At the PBEsol level, CsKMg2SbAs (Imm2) shows an average volume per atom of 32 Å³ per atom.

At the r2SCAN+SOC level, a Cu2InAlS2Se2(100) slab (C2) (8.3 Å film) (remark: doubtful: it includes the strain energy of another functional's geometry) shows a specific surface energy of 1.0 J/m2.

At the PBEsol level, W3Cr (Fm-3m) shows a DOS within ~0.4 eV of EF of 0.613 states/eV per atom.

At the r²SCAN level, Ti2TaSi4Ge2 (C2) shows a Ge–neighbour distance averaged over the 10 closest atoms of 2.709 Å and a Si–neighbour distance averaged over the 10 closest atoms of 2.700 Å.

At the PBEsol level, a film with its surfaces parallel to the (11-20) planes of YAu2In (about 9 Å thick (on the ordered crystal's own axes), with Pt for the outermost Au) shows a mean distance to the closest neighbouring atom of 2.767 Å, a separation of the outermost nuclei along the surface normal of 7.480 Å and a distance from a substituted site to the nearest host atom in the film of 2.713 Å.

At the HISS level, FeCoSi (Pnma) shows a DOS within ~0.4 eV of EF of 0.229 states/eV per atom, a spin polarization P close to the Fermi level of -26.82 % and a max. atomic spin moment ms of 2.942 μB.

At the vdW-DF3-opt2 level, the (101) surface of CuAl5 (P4/mmm) (8.2 Å film) (remark: doubtful: it includes the strain energy of another functional's geometry) shows a specific surface energy of 1.2 J/m2.

At the MACE-MPA-0 (machine-learned potential) level, LaB2C6 (P6/mmm) (remark: doubtful: the cell and its end members may not have kept one structure) shows a mixing enthalpy with respect to P6/mmm LaC8 and P6/mmm LaB8 of -223.9 meV per atom.

At the MS-B86bl level, the (100) surface of Sc4STe5 (C2/m) (8.4 Å film) shows a DOS within ~0.2 eV of EF of 0.207 states/eV per atom.

At the HSE06 level, a neutral vacancy on the tantalum sublattice (next to 3 Mo, 4 Si and 8 Ta) in Ta3MoSi2 (Fmm2) (36-atom cell) shows a DOS within ~0.4 eV of EF of 0.490 states/eV per atom.

At the WC level, a SrVCoP2(100) slab (I-4m2) (7.6 Å film) (remark: doubtful: it includes the strain energy of another functional's geometry) shows a specific surface energy of 1.6 J/m2.

According to HSE06, TiW3N4 (Imm2) has a theoretical Eg of 0.0 eV.

According to r²SCAN, Na substituting for Ba in trigonal BaSi2 (P-3m1) (11.1% Na) has an a of 4.023 Å, a c of 5.436 Å, an average distance from the dopant site to its 6 nearest neighbors of 3.302 Å and a change in cell volume per atom of -0.628 %.

At the r2SCAN+SOC level, Ge substituting for C (site 1 of 2) in Ta5Nb5C2N3 (P3m1) (16.7% Ge) shows a DOS within ~0.4 eV of EF of 0.390 states/eV per atom.

According to r²SCAN, NaLi3Ca4Tl4Sn4 (P-43m) has a mixing enthalpy with respect to F-43m NaCaTlSn and F-43m LiCaTlSn of 1.205 meV per atom.

According to PBEsol, F substituting for O (site 2 of 3) in WPO5 (C2/c) (1 in 20) has a DOS within ~0.4 eV of EF of 0.428 states/eV per atom.

At the r²SCAN level, a scandium-on-copper substitution in Cu2ZnSnSe4 (I-42m) (1 in 10) shows an a of 5.748 Å, a c of 11.52 Å, an average distance from the dopant site to its 4 nearest neighbors of 2.582 Å and a change in cell volume per atom of 2.950 %.

At the PBEsol level, Zr2NbCN2 (P-3m1) shows an average volume per atom of 12 Å³ per atom.

According to r²SCAN, a 2D sheet of HfPt4S2Se8 has an ionization potential of 5.6 eV.

According to PBEsol+DMFT, the (001) surface of cotunnite-type MnF2 (Pnma) (3.4 Å film) (remark: not the ground state) has a largest local d moment surviving at long times in the paramagnet of 4.923 μB and a highest instantaneous on-site magnetic moment of the d electrons of 4.930 μB.

According to AM05, Sc3RhNi2SiGe2 (Amm2) has a DOS within ~0.4 eV of EF of 0.532 states/eV per atom.

At the r²SCAN level, a V3Mo8(100) slab (C2/m) (14.1 Å film) shows a mean distance to the closest neighbouring atom of 2.631 Å, a slab thickness between the outermost nuclei of 13.27 Å and a shortest interatomic distance of 2.491 Å.

According to PET-MAD-S 1.6 (machine-learned potential), a neutral vacancy on the tellurium sublattice (site 3 of 6) in Cd4Hg3SeTe6 (P1) (28-atom cell, from the pure elements) has a formation energy E_f of 2.0 eV.

At the OFR2 level, Ag3AuIn4O8 (R-3m) (remark: doubtful: it includes the strain energy of another functional's geometry) shows an E_form of -1.2 eV/atom.

According to LDA, the (11-20) surface of MgCd3STe3 (R3m) (6.7 Å film) (remark: doubtful: it includes the strain energy of another functional's geometry) has a specific surface energy of 0.4 J/m2.

Measurements on undoped Li3TaO4 (C2/c) find a smallest direct gap of 4.85 eV (diffuse reflectance). At the HSE06 level, a platinum-on-lithium substitution (site 3 of 3) in β-Li3TaO4 (1 in 12) shows a theoretical width of the largest electronic gap close to EF of 2.180 eV, a theoretical HOMO-LUMO gap of 2.180 eV, a total spin magnetic moment of the cell of 1 μB and a max. atomic spin moment ms of 0.667 μB.

At the PBEsol level, In4Ga4SeSTe6 (Pm) shows an E_form of -0.3 eV/atom.

According to r2SCAN+D3(BJ)-ATM, a Mg3Au2In(101) slab (P4/mmm) (6.3 Å film) has a theoretical Eg of 0.0 eV.

At the HSE06 level, a neutral vacancy on the germanium sublattice (site 2 of 3) in MgFe6Ge6 (P6/mmm) (39-atom cell) shows a DOS within ~0.4 eV of EF of 0.352 states/eV per atom, a spin polarization P close to the Fermi level of -30.68 %, a total spin magnetic moment of the cell of 47.68 μB and a max. atomic spin moment ms of 2.952 μB.

At the r²SCAN level, a Hg2Zn3Se4Te(010) slab (R3m) (4.2 Å film) shows an ionization potential of 5.8 eV.

At the r²SCAN level, a bromine-on-sulfur substitution in Be2SSe (I-42d) (1 in 8) shows an energy of substitution of 3.0 eV.

In the lab, CuAlBr4 (P-42c) shows a = 5.732, c = 10.605 Å (single crystal, single-crystal X-ray diffraction). At the r²SCAN level, CuAlBr4 (P-42c) shows an a of 5.768 Å and a c of 10.55 Å.